DFT results

r2SCAN+rVV10 gives In3SbTe3 (space group I4_132) a B0 of 38 GPa.
r²SCAN predicts that LiSc2Pt2 (space group P4/mbm) has a B0 of 102 GPa.
r²SCAN gives ZnIn2SnO6 (space group Ibca) a B0 of 166 GPa.
r²SCAN gives Ti3AlO (space group Cmcm) a B0 of 155 GPa.
r2SCAN+rVV10 predicts that La3ZnO (space group Imma) has a B0 of 68 GPa.
r2SCAN+rVV10 predicts that Sc4As3Te (space group Cmmm) has a B0 of 88 GPa.
r2SCAN+rVV10 gives In2SiTe6 (space group C2/c) a B0 of 16 GPa.
r²SCAN predicts that Hf4TaN5 (space group I4/m) has a B0 of 293 GPa.
r²SCAN gives TiAl4C4 (space group P-3m1) a B0 of 188 GPa.
r²SCAN predicts that CsAg3Te3 (space group C2/m) has a B0 of 21 GPa.
Experimentally, FeB (Pnma) has a bulk modulus of 248 GPa (powder, X-ray diffraction in a diamond anvil cell to 24 GPa). r²SCAN gives β-FeB a B0 of 238 GPa.
r²SCAN gives YRu2SiC (space group Cmcm) a B0 of 195 GPa.
r2SCAN+D4 gives Ge3Te4 (space group R-3m) a B0 of 35 GPa.
r²SCAN predicts that LaRhSbO6 (space group P312) has a B0 of 145 GPa.
Experimentally, NiSi (Pmmn) has a bulk modulus of 162 GPa (powder, 300 K, diamond anvil cell XRD to 44 GPa). r²SCAN predicts that NiSi (space group Pmmn) has a B0 of 186 GPa.
r²SCAN predicts that LaMnPN (space group P4/nmm) has a B0 of 48 GPa.
r²SCAN predicts that Sc4GeTe3 (space group Pm-3m) has a B0 of 72 GPa.
r²SCAN predicts that Sc3As2Te (space group I4/mmm) has a B0 of 83 GPa.
r²SCAN predicts that CaZn2F6 (space group C2/m) has a B0 of 68 GPa.
r²SCAN gives Ba3Zr2S7 (space group I4/mmm) a B0 of 65 GPa.
r2SCAN+rVV10 predicts that In7GaAs8 (space group F-43m) has a B0 of 61 GPa.
r2SCAN+U gives FeVSbO6 (space group P4_2nm) a B0 of 226 GPa.
r²SCAN predicts that FeSiB (space group C2/m) has a B0 of 212 GPa.
r²SCAN predicts that A15 Mo3Ga (space group Pm-3n) has a B0 of 244 GPa.